Simulation summary

DFT (PBEsol) run on Mg₅CuO₆ (space group Cmmm, No. 65) finished: N(E) within ~0.4 eV of E_F = 0.160 states/eV per atom, DOS spin polarization near E_F = -19.87 %, maximum atom-resolved spin moment = 0.322 μ_B
DFT (PBE) run on Sr₂LaTaO₆ (space group P4/mmm, No. 123) finished: density ρ = 5.965 g cm⁻³, mean distance to the closest neighbouring atom = 2.265 angstrom, unit cell dimension a = 4.346 angstrom, lattice parameter c = 8.715 angstrom, mean distance d_avg of the 6 nearest atoms from the La site = 2.263 angstrom
Vashishta (force field) run on 2H-SiC, under biaxial strain of -1.5% in the (10-10) plane finished: volume = 10.0 A^3/atom; vs observed: unstrained SiC (P63mc): volume = 10.34 Å³/atom (diffraction)
DFT (PBEsol) run on PdNi₂ (space group C2/c, No. 15), under biaxial strain of -0.8% in the (010) plane finished: maximum first-shell bond length around nickel = 2.661 angstrom, ε_zz (z normal to the (010) plane) = 0.691 %
DFT (PBEsol) run on B1 ScN, under biaxial strain of -2% in the (001) plane (remark: without LO-TO splitting) finished: top zone-centre optical mode = 368 cm⁻¹; vs observed: ScN (Fm-3m): highest zone-centre phonon = 340.7 cm⁻¹ (film, spectroscopic ellipsometry)
DFT (PBEsol) run on FeCoPtNi (space group Pmmm, No. 47), strained +1.5% in shear between [010] and [100] finished: mean distance to the closest neighbouring atom = 2.529 angstrom, minimum distance from Pt to its nearest neighbors = 2.529 angstrom, maximum first-shell bond length around platinum = 2.586 angstrom
DFT (PBEsol) run on alpha-quartz SiO₂, +2% [11-20] uniaxial strain finished: strain averaged over the two transverse directions = -0.177 %
DFT (PBE) run on MnSe (space group P6₃/mmc, No. 194), under biaxial strain of +1.2% in the (11-20) plane (remark: not the ground state) finished: N(E) within ~0.2 eV of E_F = 0.726 states/eV per atom, ⟨v_F⟩ = 3.895 10⁵ m/s, DOS spin polarization near E_F = -2.35 %, maximum atom-resolved spin moment = 3.712 μ_B